Computed values

Ag$_{8}$Ca$_{3}$O$_{48}$PdV$_{16}$ in P4 by r²SCANh => average volume per atom 14.1 Å³/atom
CdGaSbTe in R3m by r²SCAN+rVV10 => average volume per atom 31.3 Å³/atom
Bi$_{5}$O$_{12}$Ru$_{2}$ in C2/m by r²SCAN => average volume per atom 14.4 Å³/atom
CdGe$_{2}$Li$_{4}$Se$_{5}$Te$_{2}$ in Cc by r²SCAN+rVV10 => average volume per atom 25.8 Å³/atom
CaPt(CN)4 in I4/m by r²SCAN+rVV10 => average volume per atom 18.5 Å³/atom
MoNaO$_{3}$ in Pnma by r²SCAN => average volume per atom 11.3 Å³/atom
CsGaSb₂ in Cmme, no. 67 by r²SCAN+rVV10 => average volume per atom 36.6 Å³/atom
GeO$_{2}$ in I$\bar{4}$2d by HSE06 => average volume per atom 13.1 Å³/atom; vs experiment: GeO2 (P42/mnm): volume = 9.21 Å³/atom (diffraction)
N$_{2}$U in P4$_{2}$/mnm by r²SCAN => average volume per atom 14.2 Å³/atom; vs experiment: N2U (Fm-3m): volume = 12.40 Å³/atom (diffraction)
LiN$_{3}$Ti$_{2}$ in P$\bar{3}$m1 by r²SCAN => average volume per atom 9.6 Å³/atom
Fe$_{4}$Mn$_{2}$Sn$_{6}$Zr in Cmmm by r²SCAN => average volume per atom 17.5 Å³/atom
NiPtW in Pmmn by r²SCAN => average volume per atom 13.7 Å³/atom
AlPt$_{8}$ in I4/mmm by r²SCAN => average volume per atom 15.0 Å³/atom
RhBi3 in Pnma by r²SCAN+rVV10 => average volume per atom 27.0 Å³/atom
Sc$_{2}$SeTe$_{2}$ in Imm2 by r²SCAN+rVV10 => average volume per atom 28.2 Å³/atom
Sr2CdS2F2 in P42/nmc by r²SCAN => average volume per atom 20.6 Å³/atom
AlRu$_{4}$Si$_{3}$ in Im$\bar{3}$m by PBEsol => average volume per atom 12.4 Å³/atom
LiIrAl2 in Fm-3m by r²SCAN+rVV10 => average volume per atom 13.4 Å³/atom; vs experiment: volume = 13.54 Å³/atom (diffraction)
CsPaS$_{3}$ in Pm$\bar{3}$m by r²SCAN+rVV10 => average volume per atom 29.2 Å³/atom
AcNi2As2 in Imm2 by r²SCAN => average volume per atom 19.0 Å³/atom
BaLaO$_{6}$ScZr in R3 by HSE06 => average volume per atom 14.1 Å³/atom
Cu$_{3}$Hg$_{2}$Pd$_{2}$ in I4mm by r²SCAN => average volume per atom 14.9 Å³/atom
Bi$_{2}$O$_{5}$Ti in Cm, treated as non-magnetic by r²SCAN => average volume per atom 15.3 Å³/atom
GeHf$_{16}$Mg$_{15}$N$_{32}$ in P$\bar{4}$m2 by r²SCANh => average volume per atom 11.2 Å³/atom
Cd$_{2}$Cu$_{2}$GeS$_{10}$Zn$_{5}$ in C2 by r²SCAN+rVV10 => average volume per atom 19.9 Å³/atom
Ba$_{2}$GaO$_{9}$V$_{2}$ in P2$_{1}$/m by r²SCAN+U => average volume per atom 14.7 Å³/atom
Co$_{2}$GeZr in Pnma by r²SCAN => average volume per atom 14.4 Å³/atom
LaMnSi in P4/nmm by r²SCAN => average volume per atom 22.2 Å³/atom
Hf$_{2}$Rh$_{3}$Sm in P4/mmm by r²SCAN => average volume per atom 18.6 Å³/atom
K2CuNbSe4 in Fddd by r²SCAN+rVV10 => average volume per atom 28.4 Å³/atom
ZrTe3 in C2/m by r²SCAN+D4 => average volume per atom 29.5 Å³/atom; vs experiment: ZrTe3 (P21/m): volume = 28.95 Å³/atom (293 K, diffraction)
K$_{2}$Ni$_{2}$O$_{7}$Si$_{2}$ in P$\bar{3}$1m by r²SCANh => average volume per atom 11.1 Å³/atom